germanium monophosphide (space group C2/m, #12), 2D slab, 1 layer by HSE06@PBE → computed band gap 2.34 eV [experiment: bulk GeP (C2/m): band gap 0.9 eV]
Hg2Zn2Se2TeS (space group R3m), (11-20) surface, 10.7 Å film by hybrid DFT (HSE06) → computed band gap 1.59 eV
lanthanum orthoniobate (space group I4_1/a, #88), (001) surface, 5.9 Å film by TPSS → computed band gap 4.26 eV [experiment: bulk LaNbO4 (monoclinic fergusonite, C2/c): band gap 4.35 eV (powder, UV-vis diffuse reflectance)]
KSbO2 (space group C2/c, #15), (001) surface, 9.2 Å film by hybrid DFT (HSE06) → computed band gap 2.98 eV
monoclinic GeAs (space group C2/m), sheet, 2 layers by r2SCAN+D3(BJ) → computed band gap 1.23 eV [experiment: bulk GeAs (monoclinic layered, C2/m): band gap 0.8 eV (single crystal, 77 K, scanning tunnelling spectroscopy)]
ordered Ga0.8Al0.2Sb (space group Imm2, #44), (100) surface, 8.7 Å film by DFT (r2SCAN) → computed band gap 0.88 eV [experiment: Ga0.8Al0.2Sb (alloy, F-43m): band gap 0.94 eV (300 K, cast ingot, p-type 8.6e17 to 2.8e18 cm-3, optical)]
zinc-blende copper monochloride, (110) surface, 9.6 Å film by DFT (PBE) → computed band gap 1.09 eV [experiment: bulk CuCl (F-43m): band gap 3.3 eV]
ZrGeO4 (space group I41/a) by MS2 → computed band gap 4.33 eV
YInGa2Al4O12 (space group R3, #146) by HSE06@PBE → computed band gap 4.43 eV
CoAl3 (space group R-3m, #166) by DFT (r2SCAN) → computed band gap 0.00 eV
VPtSSe3 (space group Pm, #6), 2D slab, 1 layer by DFT (LDA) → computed band gap 0.00 eV
InGaAlAs3 (space group Imm2), (100) surface, 6.2 Å film by HSE06@PBE → computed band gap 0.73 eV
SbGaSe2Te (space group Cm, #8), 2D slab, 2 layers by rev-vdW-DF2 → computed band gap 0.00 eV
cesium cadmium tribromide (space group P6_3/mmc, #194), (10-10) surface, 19.8 Å film by HSE06@PBE → computed band gap 4.10 eV [experiment: bulk CsCdBr3 (P63/mmc): optical gap 4.1 eV (experimental value quoted from earlier work)]
α-cristobalite silicon(IV) oxide, (001) surface, 8.8 Å film by DFT (PBEsol) → computed band gap 3.62 eV [experiment: bulk SiO2 (amorphous): band gap 8.9 eV (approximate)]
chalcopyrite AISe (space group I-42d, #122) by PBEsol+D3(BJ) → computed band gap 0.00 eV [experiment: band gap 1.24 eV (chalcopyrite)]